Simulation summary

LDA gives ordered In0.5Al0.25Ga0.25Se [I-42m] a formation energy of -0.6 eV per atom.

Measurements on unstrained HgSe (F-43m) find a band gap of 0.0 eV (zero-gap material). HSE06 predicts that cinnabar-type HgSe [P3121] (on the lattice of CdSe) has a calculated band gap of 1.3 eV.

DD-r2SCANH gives ordered LiSe0.75S0.25 [P3m1] (applied [0001]–[11-20] shear of +5.4%) a calculated band gap of 1.7 eV.

PET-OMAD-S (machine-learned potential) gives BaCaS2 [R-3m] a volume of 27 Å³ per atom.

HSE06 predicts that ScZrGe4 [F-43m] has a formation energy of 0.0 eV per atom.

HSE06 predicts that CsK2InCl6 [R3] has a lattice constant a of 7.748 Å, a lattice constant c of 20.35 Å, a density of 2.536 g/cm³ and a mean distance to the nearest neighbour of 2.741 Å.

evGW0@PBEsol predicts that NaAlPb2O6 [R3] has a calculated band gap of 1.6 eV.

In the lab, TiAg (P4/mmm) shows a volume of 17.17 Å³/atom (diffraction). EAM (force field) gives TiAg [P-3m1] (2/2 SL) a volume of 18 Å³ per atom.